When CaLa₂P₂ (P4/mbm) is calculated with r2SCAN+rVV10, the spectral reflectance R(λ) at 450 nm is 34 %, the spectral reflectance R(λ) at 550 nm is 32 %, the spectral reflectance R(λ) at 633 nm is 34 % and the spectral reflectance R(λ) at 650 nm is 34 %.
We ran DFT (r2SCAN) on Y2Cu2Sn (Cmmm) and found that its resistivity × MFP, worst axis is 21.5 ×10⁻¹⁶ Ω m².
When PbAs₂O₆ (P6₃/mcm) is calculated with DFT (r2SCAN), the E_f is -1.39 eV per atom.
When rock-salt RbI (Fm-3m) is calculated with GW (G0W0@r2SCAN), the calculated minimum direct energy gap is 6.51 eV, the quasiparticle residue at the top of the valence band is 0.82, the Z factor at the conduction band edge is 0.86, the calculated band gap in the presence of spin-orbit coupling is 6.20 eV and the calculated Eg^dir (with SOC) is 6.20 eV. Experimentally, it has a band gap of 6.1 eV (rocksalt) and a band gap of 6.1 eV (rocksalt).
When Cs₂AgIrCl₆ (Fm3̄m) is calculated with r2SCAN+rVV10, the calculated Eg^dir (with SOC) is 0.88 eV.
When C15H12Ag2N4O6S (P-1) is calculated with hybrid DFT (HSE06), the calculated E_gap is 3.47 eV.
We ran DFT (r2SCAN) on Hf₂TaCo (P4/mmm) and found that its N(EF) is 0.78 per eV per atom.
We ran DFT (r2SCAN) on La2CoCu3As4 (P-4m2) and found that its atomic volume is 18.1 Å³/atom.
We ran DFT (r2SCAN) on Sr₃Cu₂FeO₉ (P3̄m1) and found that its plasma frequency is 1.30 eV, its root-mean-square Fermi velocity is 1.34 ×10⁵ m/s, its ρλ is 41.2 ×10⁻¹⁶ Ω m², its ħω_p,min is 0.71 eV, its ħω_p (max) is 1.52 eV and its product of resistivity and electron mean free path along the most favourable axis is 30.3 ×10⁻¹⁶ Ω m².
We ran DFT (r2SCAN) on HfNi3Zn9 (C2/m) and found that its Re(ε) at 633 nm is -5.0 and its optical dielectric constant (imaginary part, 633 nm) is 18.
We ran r2SCAN shifted to the HSE06 gap + SOC on MgPo (F4̄3m) and found that its zero-frequency electronic refractive index is 2.58, its electronic part of the relative permittivity (εel) is 6.68, its n(589 nm) is 2.82, its absorption threshold for vertical transitions at α = 1 μm⁻¹ is 1.23 eV, its calculated excess of the optical onset over the energy gap is 0.07 eV and its absorption threshold for vertical transitions at α = 10 μm⁻¹ is 2.78 eV.
When SbSe₂ (Cmcm) is calculated with r2SCAN+rVV10, the N(EF) is 0.44 per eV per atom.
When LaAu₂Sb (Pmmn) is calculated with DFT (r2SCAN), the plasma frequency is 3.51 eV, the root-mean-square Fermi velocity is 5.53 ×10⁵ m/s, the ρλ is 24.0 ×10⁻¹⁶ Ω m², the ħω_p,min is 2.82 eV, the ħω_p (max) is 3.99 eV and the product of resistivity and electron mean free path along the most favourable axis is 20.5 ×10⁻¹⁶ Ω m².
We ran r2SCAN+rVV10 on the Mössbauer hyperfine parameters of 119Sn in ZrSnSe₄ (Pmn2₁) and found that its Sn IS vs. CaSnO₃ or SnO₂ is 1.45 mm/s, its quadrupole splitting ΔEQ of Sn is -0.50 mm/s, its Vzz at the Sn nucleus is 6.06 ×10²¹ V/m² and its EFG asymmetry (Sn) is 0.14.
When Li₃Mn₂ScSe₆ (C2/m) is calculated with r2SCAN + SOC, the MAE density is 0.16 MJ/m³, the E_MCA is 0.12 meV per magnetic atom, the μ₀H_a is 1.0 T, the magnetic hardness parameter κ is 1.13, the upper limit of the energy product is 31 kJ/m³ and the total spin magnetisation (μ₀M_spin) is 0.40 T.
When NdCu₂Si₂ (I4/mmm) is calculated with DFT (r2SCAN), the interband imaginary permittivity ε″ at 3 eV is 14 and the interband imaginary permittivity ε″ at 5 eV is 9.7.
When Cs₃PrPm₂S₆ (C2/m) is calculated with r2SCAN+rVV10 (remark: 4f levels left out), the E_hull is 3 meV per atom and the density ρ is 4.60 g/cm3.
When Mn₂GaCr₃S₈ (R3̄m) is calculated with hybrid DFT (HSE06), the calculated minimum direct energy gap is 1.80 eV.
When La₄GeS₃ (I4/mmm) is calculated with r2SCAN+rVV10, the distance between the nearest lanthanum and germanium atoms is 2.98 Å and the distance between the nearest lanthanum and sulfur atoms is 2.98 Å.
We ran DFT (r2SCAN) on MnAu₃Zn₂ (P4/mmm) and found that its spectral reflectance R(λ) at 450 nm is 59 %, its spectral reflectance R(λ) at 550 nm is 65 %, its spectral reflectance R(λ) at 633 nm is 72 % and its spectral reflectance R(λ) at 650 nm is 74 %.
We ran r2SCAN+rVV10 on K2NaAlP2 (Ibam) and found that its elastic constant C11 is 51.4 GPa, its elastic constant C12 is 18.0 GPa, its elastic constant C13 is 10.8 GPa, its elastic constant C22 is 50.7 GPa, its elastic constant C23 is 19.5 GPa and its elastic constant C33 is 72.4 GPa.
When Cs2AcPuS4 (P2/m) is calculated with r2SCAN+rVV10, the E_f is -2.06 eV per atom.
We ran DFT (r2SCAN) on Sc5HfAg4 (P4/mmm) and found that its atomic volume is 20.6 Å³/atom.
When Ag₃Zn₂ (I4/mmm) is calculated with DFT (r2SCAN), the bulk modulus B is 106 GPa.
When DyTi₂Ga₄ (I4/mmm) is calculated with DFT (r2SCAN) (remark: 4f levels left out), the calculated E_gap is 0.00 eV.
When La₃Mg₃Ni₂ (C2/m) is calculated with DFT (r2SCAN), the E_f is -0.19 eV per atom.
When KAg₂PuCl₆ (R3̄) is calculated with r2SCAN+U, the mean Bader charge on potassium atoms is 0.87 e, the mean Bader charge on silver atoms is 0.62 e, the mean Bader charge on plutonium atoms is 2.06 e and the mean Bader charge on chlorine atoms is -0.70 e.
We ran DFT (r2SCAN) on CrV2Te3Se (Cm) and found that its Cr magnetic moment is 3.27 μB and its Se magnetic moment is -0.10 μB.
We ran DFT (r2SCAN) on Mn5GeB2 (I4/mcm) and found that its plasma frequency is 2.46 eV, its root-mean-square Fermi velocity is 2.06 ×10⁵ m/s, its ρλ is 18.2 ×10⁻¹⁶ Ω m², its ħω_p,min is 2.38 eV, its ħω_p (max) is 2.60 eV and its product of resistivity and electron mean free path along the most favourable axis is 16.1 ×10⁻¹⁶ Ω m².
We ran DFT (r2SCAN) on ScCoBi (F4̄3m) and found that its bulk modulus B is 84 GPa.
When Ag₂Au₈Bi (C2/m) is calculated with DFT (r2SCAN), the average interband dielectric loss factor ε″ over the 800–2500 nm band is 55.
We ran DFT (r2SCAN) on Mg₂Pd₅As (Pbam) and found that its Re(ε) at 633 nm is -5.7 and its optical dielectric constant (imaginary part, 633 nm) is 22.